First-principles data

Crystal & Space group & System & Functional & Remark & Result & lab value \\
\hline
TaW4CN4 & #187 & biaxially strained by +3% in the (0001) plane & revPBE & doubtful: the k-mesh, or the interpolation on it, may be too coarse & density of states within about 0.2 eV of the Fermi level 0.419 states/eV per atom & - \\
Bi3N4 & - & nanosheet & DFT (PBE) & - & density of states within about 0.2 eV of the Fermi level 0.573 states/eV per atom & - \\
Sr2CuSbO6 & #225 & - & DFT (PBEsol) & - & density of states within about 0.2 eV of the Fermi level 0.333 states/eV per atom; spin polarisation near the Fermi level 10.52 %; largest spin moment on one atom 0.103 μB & - \\
La3Sn & #221 & - & DFT (PBE) & - & density of states within about 0.2 eV of the Fermi level 1.350 states/eV per atom; mean Fermi velocity 3.304 10⁵ m/s; shear modulus (Hill average) 23.80 GPa; Young's modulus (Hill average) 60.36 GPa; elastic constant C11 66.05 GPa; elastic constant C12 32.09 GPa & - \\
Ti4V2CN & P-3m1 & - & r2SCAN meta-GGA & - & density of states within about 0.2 eV of the Fermi level 1.050 states/eV per atom & - \\
Ti4VCrC4 & #12 & biaxially strained by -1.2% in the (001) plane & r2SCAN meta-GGA & - & density of states within about 0.2 eV of the Fermi level 0.540 states/eV per atom & - \\
TiAl & #65 & in the unit cell of MoAl & revTPSS & - & density of states within about 0.2 eV of the Fermi level 1.043 states/eV per atom & - \\
MoVSSe3 & #156 & +2% biaxial (0001) strain at constant perpendicular cell length & PBE+D3(BJ) & - & density of states within about 0.2 eV of the Fermi level 0.314 states/eV per atom; spin polarisation near the Fermi level -53.49 %; largest spin moment on one atom 0.777 μB; energy relative to the unstrained cell 9.595 meV/atom; mean in-plane stress, positive in tension 3.999 GPa & - \\
AuAl & #65 & - & DFT (PBEsol) & - & density of states within about 0.2 eV of the Fermi level 0.211 states/eV per atom; mean Fermi velocity 12.82 10⁵ m/s & - \\
Ge2SbGaTe5 & #156 & biaxially strained by +1.5% in the (0001) plane & LDA+SOC & doubtful & density of states within about 0.2 eV of the Fermi level 0.291 states/eV per atom & - \\
GePdNi2Si4 & #6 & in the unit cell of PtPdNi2Si4 & DFT (PBE) & - & density of states within about 0.2 eV of the Fermi level 0.396 states/eV per atom & - \\
WTaSe2Te2 & P3m1 & - & DFT-LDA & - & density of states within about 0.2 eV of the Fermi level 0.538 states/eV per atom & - \\
LiSi & #71 & - & r2SCAN meta-GGA & - & density of states within about 0.2 eV of the Fermi level 0.162 states/eV per atom; mean Fermi velocity 6.779 10⁵ m/s & - \\
CdZnPb & #187 & pressure: 8 GPa & rSCAN & - & density of states within about 0.2 eV of the Fermi level 0.382 states/eV per atom & - \\
Zr2Ta3N5 & R-3m & at 20 GPa & r2SCAN meta-GGA & - & density of states within about 0.2 eV of the Fermi level 0.359 states/eV per atom & - \\
Au3Ag2In2Sn3 & #6 & pressure: 1.5 GPa & WC & - & density of states within about 0.2 eV of the Fermi level 0.382 states/eV per atom & - \\
NbZr2O6 & P-3m1 & -1% biaxial strain in the (11-20) plane & DFT (PBE) & - & density of states within about 0.2 eV of the Fermi level 0.656 states/eV per atom; energy relative to the unstrained cell 2.605 meV/atom; mean in-plane stress, positive in tension -3.708 GPa & - \\
MnFePt6 & P4/mmm & - & RPBE & - & density of states within about 0.2 eV of the Fermi level 0.797 states/eV per atom; spin polarisation near the Fermi level 4.72 %; largest spin moment on one atom 3.912 μB & - \\
TbCdAs & #187 & - & DFT-LDA & doubtful & density of states within about 0.2 eV of the Fermi level 1.958 states/eV per atom & - \\
rock-salt ZrC & - & - & DFT (PBE) & - & density of states within about 0.2 eV of the Fermi level 0.154 states/eV per atom; mean Fermi velocity 5.639 10⁵ m/s & - \\
MoNi2Sn & #225 & +1.5% biaxial (001) strain at constant perpendicular cell length & DFT (PBEsol) & - & density of states within about 0.2 eV of the Fermi level 1.067 states/eV per atom; mean Fermi velocity 2.248 10⁵ m/s; spin polarisation near the Fermi level 36.52 %; largest spin moment on one atom 0.848 μB; energy relative to the unstrained cell 6.607 meV/atom; mean in-plane stress, positive in tension 5.382 GPa & - \\
NbCr2Si6 & #21 & biaxially strained by -1% in the (001) plane & DFT (PBEsol) & - & density of states within about 0.2 eV of the Fermi level 0.450 states/eV per atom; energy relative to the unstrained cell 3.486 meV/atom; mean in-plane stress, positive in tension -4.435 GPa & - \\
rock-salt ZrN & #225 & - & DFT (PBEsol) & - & density of states within about 0.2 eV of the Fermi level 0.326 states/eV per atom; shear modulus (Hill average) 161.9 GPa; Young's modulus (Hill average) 404.9 GPa; elastic constant C11 589.5 GPa; elastic constant C12 110.1 GPa; elastic constant C44 124.0 GPa & shear modulus 159 GPa (NaCl type), Young's modulus 500 GPa (cubic), C11 471 GPa (295 K, neutron scattering), C12 88 GPa (295 K, neutron scattering), C44 138 GPa (rock salt) \\
NbTa2 & #164 & in the unit cell of NbMo2 & PBEsol+SOC & - & density of states within about 0.2 eV of the Fermi level 1.173 states/eV per atom; mean Fermi velocity 5.322 10⁵ m/s & - \\
CoAl & #25 & relaxed from a Pmm2 structure & DFT (PBEsol) & - & density of states within about 0.2 eV of the Fermi level 0.797 states/eV per atom; spin polarisation near the Fermi level -43.67 %; largest spin moment on one atom 1.268 μB & - \\
AgInCuSn & Pm & at 2 GPa & DFT (PBE) & - & density of states within about 0.2 eV of the Fermi level 0.352 states/eV per atom & - \\
HfFe2C & Fm-3m & - & DFT (PBEsol) & doubtful & density of states within about 0.2 eV of the Fermi level 0.087 states/eV per atom & - \\
Pd5CuSn2 & #25 & - & r2SCAN meta-GGA & - & density of states within about 0.2 eV of the Fermi level 0.353 states/eV per atom & - \\
PtS2 & P63/mmc & - & DFT-LDA & - & density of states within about 0.2 eV of the Fermi level 0.585 states/eV per atom & - \\
Fe3CoB4 & #44 & +1% uniaxial strain parallel to [100] & SCAN & - & density of states within about 0.2 eV of the Fermi level 0.379 states/eV per atom; spin polarisation near the Fermi level -42.24 %; largest spin moment on one atom 2.012 μB; energy relative to the unstrained cell 0.937 meV/atom; uniaxial stress, positive in tension 3.647 GPa & - \\
Ta7W & #229 & +4.5% biaxial (001) strain at constant perpendicular cell length & DFT (PBE) & - & density of states within about 0.2 eV of the Fermi level 1.335 states/eV per atom; energy relative to the unstrained cell 87.50 meV/atom; mean in-plane stress, positive in tension 16.39 GPa & - \\
Ni2InSb & #71 & - & rSCAN & - & density of states within about 0.2 eV of the Fermi level 0.515 states/eV per atom; mean Fermi velocity 4.888 10⁵ m/s & - \\